DFT results

CsMnAu₄Ga₃ (P1, triclinic) / DFT-r2SCAN / magnetic moment 0.00 μB per atom
Hf₂ZrAlN (Cmcm, orthorhombic) / DFT-r2SCAN / enthalpy of formation -1.06 eV/atom
tetragonal Ba₂CuTeO₆ / DFT-PBE / enthalpy of formation -1.74 eV/atom
CrSbO₃ (Pnma, orthorhombic) / the learned potential PET-OMATPES, at its own relaxed structure and not DFT's / volume after relaxation with a machine learning potential 11.28 Å³ per atom / formation energy ΔE_f with structures relaxed and evaluated by a machine-learned interatomic potential -1.770 eV/atom / ΔE_MLIP vs. competing phases (all phases MLIP-relaxed) 182 meV per atom
RbAlF₄ (rubidium tetrafluoroaluminate) (P6₂22, hexagonal) / DFT-PBE / enthalpy of formation -3.30 eV/atom
PbI₂ (lead iodide) (Cmce, orthorhombic) / DFT-PBE / average volume per atom 50.6 Å³ per atom [experiment: PbI2 (R-3m): volume 41.84 Å³/atom (diffraction)]
KMn₂P₂ (Pnma, orthorhombic) / DFT-r2SCAN / ρ_calc 3.41 g/cm3 / decomposition energy (negative if stable) 136 meV per atom / atomization energy per atom 3.36 eV/atom / electronic DOS g(E_F) 0.35 per eV per atom
TiTeCl₂ (C2/m, monoclinic) / r2SCAN+U+rVV10 / magnetic moment 0.00 μB per atom
Cs₂PtBi₂ (Cmcm, orthorhombic) / r2SCAN+rVV10 / ρ_calc 6.63 g/cm3 / decomposition energy (negative if stable) 138 meV per atom / atomization energy per atom 2.90 eV/atom / electronic DOS g(E_F) 0.79 per eV per atom
NOF (nitrosyl fluoride) (Pnma, orthorhombic) / HSE06+D3 / magnetic moment 0.00 μB per atom
Lu₃AuSiS₇ (P6₃, hexagonal) / r2SCANh / calculated bandgap energy 2.96 eV
AgTe₃I (Pmna, orthorhombic) / DFT-HSE06 / calculated smallest valence-to-conduction band separation at the same k-point 1.55 eV
CuSiB₆ (R3̄m, rhombohedral) / r2SCAN+rVV10 / average volume per atom 8.9 Å³ per atom
delafossite copper gallium oxide (R3̄m, rhombohedral) / DFT-r2SCAN / calculated bandgap energy 1.30 eV [experiment: band gap 2.55 eV (powder, optical absorption)]
Rb₂In₄O₇ (P3̄1m, trigonal) / DFT-HSE06 / calculated smallest valence-to-conduction band separation at the same k-point 3.07 eV
Ba₃Hf₂ZrO₉ (P6₃/mmc, hexagonal) / DFT-HSE06 / average volume per atom 15.2 Å³ per atom
AgBiP₂S₆ (R3, rhombohedral) / r2SCAN+rVV10 / magnetic moment 0.00 μB per atom
Zr5HgZn4 (R-3m) / DFT-HSE06 / calculated bandgap energy 0.00 eV
LaPtTe (Pnma, orthorhombic) / DFT-PBE / magnetic moment 0.00 μB per atom
K₃NiF₆ (potassium hexafluoronickelate(III)) (C2/m, monoclinic) / r2SCAN+U / magnetic moment 0.00 μB per atom
HfPt₂ (P6₃/mmc, hexagonal) / DFT-PBE / ρ_calc 18.10 g/cm3 / decomposition energy (negative if stable) 73 meV per atom / atomization energy per atom 6.85 eV/atom / electronic DOS g(E_F) 0.56 per eV per atom
AlPS₄ (aluminum thiophosphate) (P222, orthorhombic) / DFT-HSE06 / calculated bandgap energy 3.74 eV
AgIrF₆ (R3̄, rhombohedral) / DFT-r2SCAN / average volume per atom 14.3 Å³ per atom
BaCu₂ThSe₄ (Cm, monoclinic) / r2SCAN+rVV10 / average volume per atom 26.8 Å³ per atom
SnReF₆ (R3̄, rhombohedral) / DFT-r2SCAN / average volume per atom 16.3 Å³ per atom
LiNiOsO₄ (Imma, orthorhombic) / r2SCAN+U / enthalpy of formation -1.44 eV/atom
NiPd₄Cu₃ (Im3̄m, cubic), no spin / DFT-r2SCAN / average volume per atom 13.1 Å³ per atom
K₂NiMnO₄ (I4̄, tetragonal) / DFT-r2SCAN / ρ_calc 3.65 g/cm3 / atomization energy per atom 4.25 eV/atom / electronic DOS g(E_F) 0.057 per eV per atom
Cs₃SbS₄ (cesium tetrathioantimonate) (Cmc2₁, orthorhombic) / DFT-r2SCAN / enthalpy of formation -1.09 eV/atom
TaNbSi (P4/mbm, tetragonal) / DFT-PBE / average volume per atom 16.3 Å³ per atom
Ti3Pt3ZnSb2 (P3m1) / DFT-r2SCAN / average volume per atom 19.2 Å³ per atom
K₂Mn₄S₅ (C2/m, monoclinic) / DFT-r2SCAN / magnetic moment 1.82 μB per atom